We ran HSE06+D3(BJ) on Pd<sub>3</sub>TaTeSe<sub>7</sub> (space group Pm) (-2.4% [001] uniaxial strain) and found that its computed E<sub>gap</sub> is 0.00 eV.
When PdNi<sub>5</sub> (space group P-62m) is calculated with PBEsol, the volume is 11.2 Å^3/atom.
When wolframite-type magnesium tungstate (space group P2/c) (-0.5% isotropic strain within the (001) plane) is calculated with r2SCAN+rVV10, the volume is 10.8 Å^3/atom. As measured, unstrained MgWO4 (P2/c) has a volume of 11.00 Å³/atom (diffraction).
We ran MACE-MPA-0 (machine-learned potential) on Hf<sub>5</sub>In<sub>11</sub> (space group P4mm) and found that its second-order elastic constant C<sub>44</sub> is 34.86 GPa, its ν (Hill average) is 0.328, its longitudinal wave speed c<sub>L</sub> in a polycrystal is 3.547 km/s, its speed of sound (shear waves, polycrystal) is 1.796 km/s and its Debye temperature from elastic constants is 213.4 K.
We ran HISS+SOC on VWB<sub>4</sub> (space group Pmmm) (+2% [100] uniaxial strain) and found that its density of electronic states g(E) within roughly 0.2 eV on either side of the Fermi level is 0.280 states/eV per atom, its strain-induced change in total energy is 6.198 meV atom⁻¹ and its uniaxial normal stress (compression negative) is 12.03 GPa.
When Ti<sub>2</sub>MoCo (space group Fm-3m) is calculated with r²SCAN, the density of electronic states g(E) within roughly 0.2 eV on either side of the Fermi level is 0.948 states/eV per atom and the average electron speed at the Fermi level is 3.279 10⁵ m/s.
When TiIrGe (space group P-6m2) is calculated with PBEsol, the formation energy per atom is -0.75 eV per atom.
We ran rMS-RPBEl on C4H6O2 (space group P21/c) (at 1.5 GPa) (remark: doubtful) and found that its electron effective mass is 6.89 m_e.
We ran rev-vdW-DF2 on C<sub>7</sub>H<sub>6</sub>N<sub>4</sub>Se (space group P-1) and found that its computed E<sub>gap</sub> is 1.90 eV.
When MgSb<sub>2</sub>O<sub>6</sub> (magnesium antimonate) (space group P-42<sub>1</sub>m) (cell parameters taken from MgBi<sub>2</sub>O<sub>6</sub>) is calculated with HSE06, the computed E<sub>gap</sub> is 1.20 eV. In the lab, unstrained MgSb2O6 (P42/mnm) shows a band gap of 4.05 eV (powder, UV-vis diffuse reflectance).
We ran r²SCAN on TiS<sub>2</sub> (titanium disulfide) (space group C2/m) and found that its computed minimum direct band gap is 0.844 eV.
We ran PET-OMat-S (machine-learned potential) on Ni<sub>2</sub>Ge<sub>3</sub> (space group C2/c) and found that its bulk modulus is 103 GPa.
We ran PBEsol on tetragonal rutile vanadium dioxide and found that its magnetic moment per atom is 0.33 Bohr magnetons per atom.
We ran rev-vdW-DF2 on V2SSe3 (space group Pmm2) and found that its density of electronic states g(E) within roughly 0.4 eV on either side of the Fermi level is 0.464 states/eV per atom, its spin polarisation near the Fermi level is -21.89 % and its max. atomic spin moment m<sub>s</sub> is 0.923 μ_B.
We ran r²SCAN on HfCrAl<sub>6</sub> (space group P4/mmm) (spin spiral with a rotation angle of 120°) (remark: doubtful) and found that its volume is 15.8 Å^3/atom.
When GaB<sub>2</sub>As<sub>3</sub> (space group P6<sub>3</sub>mc) (-1% isotropic strain within the (0001) plane) is calculated with TM, the computed E<sub>gap</sub> is 0.00 eV.